## Zr₂TaNbSi₄ (P2/m, monoclinic), biaxially strained by -1% in the (100) plane
DFT (PBEsol) results
computed electronic band gap: 0.00 eV

## K₂Zn₆O₇ (P4₂/mnm, tetragonal)
mBJ results
computed minimum direct band gap: 2.763 eV

## thiospinel CuTi2S4 (Fd-3m), -1% biaxial strain in the (001) plane
MACE-MPA-0 (machine-learned potential) results
cell volume per atom: 17.9 Å³ per atom
expt.: unstrained CuTi2S4 (Fd-3m): volume = 17.89 Å³/atom (293 K, diffraction)

## Cu₂PbGeO₄ (P3̄m1, trigonal)
DFT (r2SCAN) results
remark: doubtful: it includes the strain energy of another functional's geometry
enthalpy of formation: -0.72 eV atom⁻¹

## InLi₃S₂ (Cmme, orthorhombic)
SevenNet-l3i5 (machine-learned potential) results
enthalpy of formation: -0.77 eV atom⁻¹

## Li₂Be₂CTe (P4mm, tetragonal)
PET-OMat-S (machine-learned potential) results
remark: doubtful: it relaxed to a cell whose proportions differ from the given one's by over 8%
bulk elastic modulus: 72 GPa

## NaCoZr2Cl11 (C2/m)
hybrid DFT (HSE06) results
largest on-site spin moment: 2.717 Bohr magnetons

## CuAlI₄ (P2/m, monoclinic), at 1.5 GPa
PBE+D3(BJ) results
electron band mass: 0.50 m_e

## LiAgMgTe2 (C2/m)
PET-OMat-S (machine-learned potential) results
enthalpy of formation: -0.38 eV atom⁻¹

## Mg₂GeSiO₆ (R3, rhombohedral)
GW (G₀W₀@PBE) results
computed minimum direct band gap: 6.982 eV

## HfZrN₂ (P6̄m2, hexagonal), biaxially strained by +2.25% in the (101̄0) plane
DFT (r2SCAN) results
N(E) within ~0.2 eV of EF: 0.271 states/eV per atom

## VN (Fm-3m), on the lattice of NbN
DFT (LDA) results
N(E) within ~0.2 eV of EF: 1.227 states/eV per atom
avg. Fermi velocity vF: 3.123 10⁵ m/s
spin polarisation in the vicinity of the Fermi level: 31.13 %
largest on-site spin moment: 0.529 Bohr magnetons

## CABB (Fm3̄m, cubic)
optB88-vdW results
cell volume per atom: 37.1 Å³ per atom

## W₂TeO₉ (Cmmm, orthorhombic), [100], [001] shear strain component = +3%
SCAN results
remark: doubtful
electron band mass: 0.26 m_e

## Ag2InGaTe4 (Fmm2)
DFT (LDA) results
GH: 15.80 GPa
Young's modulus E in the Hill approximation: 43.02 GPa
VRH Poisson's ratio: 0.362
polycrystalline longitudinal elastic wave velocity vl: 3.431 km/s
polycrystalline shear wave velocity: 1.596 km/s
ΘD (elastic): 171.3 K

## CsMnAs (P4/nmm)
DFT (PBE) results
cell volume per atom: 37.4 Å³ per atom